We ran DFT (PBEsol) on Ti$_2$Pd$_2$AlP (R3m) and found that its direction-averaged hole mass m$_h$ (harmonic mean) is 0.767 mₑ.

When ordered Mg$_{0.5}$Zn$_{0.5}$O (P3m1) is calculated with PBE+D3, the volume is 12.2 Å^3/atom.

We ran DFT (PBE) on GeSi$_2$O$_6$ (C222) (uniaxial strain ε = +1% along [010]) (remark: doubtful) and found that its direction-averaged hole mass m$_h$ (harmonic mean) is 2.857 mₑ.

Experiment gives AgGaTe2 (I-42d) a band gap of 1.32 eV (chalcopyrite, 298 K, direct). We ran DFT (r2SCAN) on AgGaTe$_2$ (I-42d) and found that its calculated minimum direct energy gap is 0.716 eV.

When W$_2$MoO$_9$ (Cmmm) (uniaxial strain ε = +1% along [010]) is calculated with DFT (PBEsol), the volume is 15.1 Å^3/atom.

We ran DFT (PBEsol) on TaSbV$_2$O$_{10}$ (P4) (biaxially strained by -0.8% in the (001) plane) and found that its volume is 12.5 Å^3/atom.

When WSiC2 (P3m1) is calculated with PET-OMat-S (machine-learned potential), the softest optical mode frequency at q = 0 (negative if unstable) is 46.91 cm^-1.

When TiSi3O8 (C2/m) (+1.5% biaxial strain in the (010) plane) is calculated with PBEsol+U, the calculated electronic band gap is 2.25 eV.

We ran DFT (PBE) on Cd$_2$HgZn$_3$S$_6$ (P3m1) and found that its volume is 23.4 Å^3/atom.

We ran DFT-LDA on ordered In$_{0.75}$Ga$_{0.25}$Se (I-42m) and found that its volume is 24.5 Å^3/atom.

When Mg$_2$CdSn$_5$O$_8$ (Pm) is calculated with HSEsol, the calculated minimum direct energy gap is 1.645 eV.

As measured, CaCuP (hexagonal, planar Cu-P sheets, P63/mmc) has a band gap of 0.9 eV (film, optical transmission and reflection). When CaCuP (P6$_3$/mmc) (biaxially strained by -1% in the (0001) plane) is calculated with vdW-DF-cx, the calculated electronic band gap is 0.00 eV.

When Nb$_2$W$_2$Mo (Cm) (biaxially strained by -1.5% in the (001) plane) is calculated with DFT (r2SCAN), the d$_{max}$ from W to its first coordination shell is 2.838 Å and the (001) out-of-plane strain is 1.966 %.

When MnFeSi (P6$_3$/mmc) (in the unit cell of MnFeGe) is calculated with DFT (r2SCAN), the DOS within ~0.2 eV of E$_F$ is 0.967 states/eV per atom, the spin polarization P close to the Fermi level is -63.83 % and the maximum local spin moment is 3.285 μ_B.

When ordered W$_{0.75}$Mo$_{0.25}$O$_3$ (I4mm) is calculated with PW91 (remark: doubtful: the gap is so narrow that the bands may be inverted), the direction-averaged hole mass m$_h$ (harmonic mean) is 1.621 mₑ.

We ran DFT (PBEsol) on gamma-Nb$_4$N$_3$ (I4/mmm) (biaxially strained by -2.4% in the (001) plane) and found that its DOS within ~0.2 eV of E$_F$ is 0.389 states/eV per atom, its E$_{strain}$ is 33.72 meV per atom and its mean biaxial stress (tension positive) is -20.28 GPa.

We ran DFT (PBE) on ordered MgTe$_{0.5}$S$_{0.5}$ (P-4m2) and found that its calculated electronic band gap is 1.66 eV.

When Co$_2$FeAl (P4/mmm) is calculated with DFT (PBE), the lattice constant a is 2.869 Å, the lattice parameter c is 5.692 Å, the crystal density is 7.115 g/cm^3 and the mean nearest-neighbor separation is 2.465 Å.

We ran DFT (PBEsol) on CuIr$_2$P$_2$I$_2$ (F-43m) (remark: doubtful) and found that its DOS within ~0.4 eV of E$_F$ is 0.501 states/eV per atom.

When Fe2NiSi (F-43m) (at 15 GPa) is calculated with DFT (PBEsol), the volume is 10.1 Å^3/atom.

We ran PET-OMat-S (machine-learned potential) on Hf3P4 (I-43d) and found that its softest optical mode frequency at q = 0 (negative if unstable) is 63.10 cm^-1.

When Pb$_8$C$_7$Ge (P3m1) (at 2 gigapascals) is calculated with rev-vdW-DF2, the volumetric strain is -2.538 %.

When NiAl2 (P-3m1) (-0.8% uniaxial strain along [0001]) is calculated with DFT (PBEsol), the volume is 13.4 Å^3/atom.

When ordered Sn$_{0.5}$Ge$_{2.5}$N$_4$ (Pm) (under +1.8% shear between [001] and [010]) is calculated with DFT (PBEsol), the calculated minimum direct energy gap is 1.564 eV.

We ran r2SCAN+rVV10 on ordered W$_{0.25}$Mo$_{0.75}$S$_2$ (Imm2) (remark: doubtful) and found that its electron band mass is 0.60 mₑ.

In experiments on unstrained MgTe (P63mc), the volume is 33.00 Å³/atom (diffraction). When wurtzite MgTe (P63mc) (+2.4% uniaxial strain along [0001]) is calculated with MACE-MPA-0 (machine-learned potential), the volume is 34.8 Å^3/atom.

We ran DFT (PBE) on InAlZnO$_4$ (R3m) and found that its volume is 11.6 Å^3/atom.

As measured, unstrained BaZrO3 (cubic perovskite, Pm-3m) has a smallest direct gap of 4.89 eV (UV-visible transmittance). When BaZrO$_3$ (I4/mcm) (uniaxial strain ε = -1% along [001]) is calculated with HSE06@PBE, the calculated minimum direct energy gap is 5.085 eV.

When Ba2ZrTiO6 (P4/mmm) (at 16 GPa) is calculated with DFT (PBEsol), the volume is 12.7 Å^3/atom.

When HfTa$_3$C$_2$P$_2$ (P3m1) is calculated with DFT (PBE), the crystal density is 11.80 g/cm^3, the mean nearest-neighbor separation is 2.375 Å, the lattice constant a is 3.223 Å, the lattice parameter c is 12.63 Å and the avg. NN distance at the P site (6 neighbors) is 2.559 Å.

We ran r2SCAN+D3(BJ) on AsSbSe$_2$Te (P2/m) and found that its modulus of rigidity (Hill average) is 21.43 GPa, its VRH Young's modulus is 53.04 GPa and its Poisson's ratio (Voigt–Reuss–Hill average) is 0.237.

Measurements on HfPtSi (Pnma) find a = 6.549, b = 3.883, c = 7.506 Å (powder XRD, on the paper's own axes). We ran DFT (PBEsol) on HfPtSi (Pnma) (biaxially strained by -1% in the (001) plane) and found that its lattice constant a is 6.460 Å, its unit-cell edge length b is 3.826 Å, its lattice parameter c is 7.552 Å, its crystal density is 14.29 g/cm^3, its mean nearest-neighbor separation is 2.541 Å and its d$_{min}$(Hf–first shell) is 2.699 Å.